Calculated properties

DFT (r2SCAN) run on Ga₃InFe₂Mn₂ (Fmmm) (remark: not the ground state) finished: calculated E_gap = 0.00 eV
hybrid DFT (HSE06) run on AlIn₂N₃ (I-4m2), (001)-plane biaxial strain: +0.75% finished: calculated E_gap = 1.54 eV
rVV10 run on MgSr₄Se₅ (R-3m), in the Ca₄MgSe₅ lattice finished: calculated E_gap = 1.70 eV
evGW0@r²SCAN run on HgPdF₆ (R-3) finished: calculated E_gap = 4.55 eV
BEEF-vdW run on Ag₂SrGeP (I4mm) finished: calculated E_gap = 0.00 eV
M08-SO run on Ac₂NSeI (C2/m) finished: calculated E_gap = 3.57 eV
HSE06+D3(BJ) run on Bi₂TeSe₂ (C2/m) finished: calculated E_gap = 0.77 eV [experiment: Bi2TeSe2 (alloy, R-3m): band gap = 0.25 eV (ARPES at 10-80 K)]
hybrid DFT (HSE06) run on GeAs₂Te₄ (R-3m), -3.6% axial strain along [1-100] at fixed cross-section finished: calculated E_gap = 0.32 eV